Calculated properties

Within r2SCAN+rVV10, ordered Zr0.5Ti0.5Ge (space group #51) (remark: doubtful: it includes the strain energy of another functional's geometry) is found to have a ΔEf of -0.56 eV atom⁻¹.

Within rSCAN, In2GaP3 (space group #156) is found to have a mean atomic volume of 23.8 A^3/atom.

LiCrF3 (space group #198) was studied in revPBE, where its mean atomic volume equals 12.1 A^3/atom.

Within PBE+U, EuInGa2 (space group #141) is found to have a ΔEf of -0.38 eV atom⁻¹.

MgSnPbBr6 (space group #149) (at 6 GPa) was studied in HSE06@PBE, where its calculated Eg equals 2.26 eV.

Within PET-MAD-S 1.6 (machine-learned potential), Mg3ZnO4 (space group Pm-3m) is found to have a mean atomic volume of 9.4 A^3/atom.

Within r²SCAN, ZrNbO4 (space group P-4m2) (-1.5% biaxial strain in the (001) plane) is found to have a mean atomic volume of 10.7 A^3/atom.

SnPtS3Se (space group #156) (-1.6% biaxial strain in the (0001) plane) was studied in GW (G₀W₀@PBE), where its calculated Eg equals 1.19 eV.

Within MACE-MPA-0 (machine-learned potential), RuCoInAl (space group P4mm) is found to have an elastic modulus C44 of 88.31 GPa, a polycrystalline Poisson's ratio ν (Hill average) of 0.286, a polycrystalline P-wave velocity of 5.240 km s⁻¹, a shear sound speed (polycrystalline) of 2.870 km s⁻¹ and an elastic-constant Debye temperature TD of 391.4 K.

A 2D form of ordered BiSbS0.5Te2.5 was studied in PBEsol+D3(BJ), where its ΔEf equals -0.06 eV atom⁻¹.

Within r²SCAN, TiNbGe2Si2 (space group F222) is found to have a crystallographic density Dx of 6.258 g cm⁻³, a mean nearest-neighbour distance of 2.579 Å, a lattice parameter a of 4.907 Å, a length of lattice vector b of 8.507 Å, a lattice parameter c of 8.701 Å and an average nearest-neighbor distance at the 10-coordinate Nb site of 2.752 Å.

NbMoN2 (space group #164) (+1.2% biaxial strain in the (10-10) plane) was studied in PET-MAD-S 1.6 (machine-learned potential), where its mean atomic volume equals 10.6 A^3/atom.

Si8CGe7 (space group #5) was studied in PET-MAD-S 1.6 (machine-learned potential), where its ΔEf equals 0.08 eV atom⁻¹.

In experiments on Cr3B4 (Immm), a = 2.952, b = 2.986, c = 13.02 Å (diffraction, on the paper's own axes). In experiments on unstrained Cr3B4 (orthorhombic, Immm), the density is 5.76 g/cm³. Cr3B4 (space group #71) (+2% biaxial strain in the (001) plane) was studied in GGA-PBE, where its lattice parameter a equals 2.976 Å, its length of lattice vector b equals 2.997 Å, its lattice parameter c equals 12.88 Å, its crystallographic density Dx equals 5.758 g cm⁻³, its mean nearest-neighbour distance equals 1.934 Å and its d_min(Cr–first shell) equals 2.135 Å.

Within r²SCAN, Al3PAs2 (space group #9) (remark: doubtful: it includes the strain energy of another functional's geometry) is found to have a ΔEf of -0.67 eV atom⁻¹.

Within PET-OMAD-S (machine-learned potential), Ga2CS (space group P3m1) (remark: without LO-TO splitting) is found to have a highest Γ-point phonon frequency of 615 1/cm.

Within PET-OMAD-S (machine-learned potential), w-BN (space group #186) is found to have a wavenumber of the lowest-lying optical phonon at the Brillouin zone centre (negative if imaginary) of 446.4 1/cm.

Within HSE06@PBE, YGa2Al3N6 (space group #8) is found to have a calculated Eg of 3.54 eV.

In6P4SbAs (space group #8) was studied in GGA-PBEsol (remark: doubtful: the gap is so narrow that the bands may be crossed or inverted), where its calculated Eg equals 0.02 eV.

Na4RuPtSb4 (space group #12) was studied in MACE-MPA-0 (machine-learned potential) (remark: without LO-TO splitting), where its highest Γ-point phonon frequency equals 188 1/cm.

Within GGA-PBEsol, ordered Sn0.5Ge0.5O2 (space group #65) is found to have an incompressibility of 217 GPa.

ordered PbSe0.25S0.25Te0.5 (space group #123) was studied in PET-OMAD-S (machine-learned potential), where its wavenumber of the lowest-lying optical phonon at the Brillouin zone centre (negative if imaginary) equals -80.63 1/cm.

A 2D form of CdF2 (+0.8% uniaxial strain along a shortest lattice vector) was studied in RPBE, where its wavenumber of the lowest-lying optical phonon at the Brillouin zone centre (negative if imaginary) equals 238.8 1/cm.

Within rev-vdW-DF2, ordered MnGeSe1.5Te0.5 (space group #6) is found to have a d_min(Se–first shell) of 2.624 Å and a largest Se–ligand distance in the first coordination shell of 3.045 Å.